rock-salt LaSb, (001)-plane biaxial strain: -3%, cell clamped out of plane by DFT-PBEsol (remark: doubtful) -> resistivity ρ at 300 K 31.7 μΩ·cm
fcc Pt, P = 6 GPa by DFT-PBEsol -> resistivity ρ at 300 K 7.4 μΩ·cm [measured: Pt (Fm-3m) at ambient pressure: resistivity 10.6 μΩ cm (bulk)]
tetragonal O2 Os1 in P42/mnm, tetragonal by DFT-PBEsol -> resistivity ρ at 300 K 30.6 μΩ·cm [measured: resistivity 60 μΩ cm (single crystal, 300 K, approximate)]
tr3-CaSi2 by DFT-PBEsol -> resistivity ρ at 300 K 34.9 μΩ·cm [measured: resistivity 33.2 μΩ cm (3-layer polytype, polycrystal, 273 K)]
WC-type NbN, ε = +2% along [11-20], all other strain components zero by DFT-PBEsol (remark: doubtful) -> resistivity ρ at 300 K 33.0 μΩ·cm [measured: unstrained NbN (phase not stated): resistivity 60 μΩ cm (293 K)]
NiSi2 in Fm-3m, -1.5% uniaxial strain along [001] by DFT-PBEsol -> resistivity ρ at 300 K 11.1 μΩ·cm [measured: unstrained NiSi2 (Fm-3m): resistivity 50 μΩ cm]
Zr in Fm-3m by DFT (r2SCAN) -> resistivity ρ at 300 K 34.7 μΩ·cm [measured: Zr (α hcp, P63/mmc): resistivity 40 μΩ cm]
rock-salt ZrC, P = 2 GPa by DFT (r2SCAN) -> resistivity ρ at 300 K 17.5 μΩ·cm [measured: ZrC (cubic (A1), Fm-3m) at ambient pressure: resistivity 42 μΩ cm]
trigonal C1 Nb2 in P-3m1, trigonal by DFT (r2SCAN) -> resistivity ρ at 300 K 22.9 μΩ·cm [measured: C1 Nb2 (hcp, P63/mmc): resistivity 65 μΩ cm (298 K)]
NiAs-type PdSb by DFT-PBEsol -> resistivity ρ at 300 K 14.4 μΩ·cm
trigonal C1 Ta1 V1 in P3m1, trigonal by DFT-PBEsol -> resistivity ρ at 300 K 25.3 μΩ·cm
CsCl-type HfRu by DFT-PBEsol -> resistivity ρ at 300 K 5.5 μΩ·cm